First-principles data

Within r2SCAN+D3(BJ), SiO2 (C2221) (+3% uniaxial strain along [001]) (remark: without LO-TO splitting) is found to have a highest Γ-point phonon frequency of 1256 1/cm. When unstrained SiO2 (P42/mnm) is measured, the highest zone-centre phonon is 966.2 cm⁻¹ (Raman).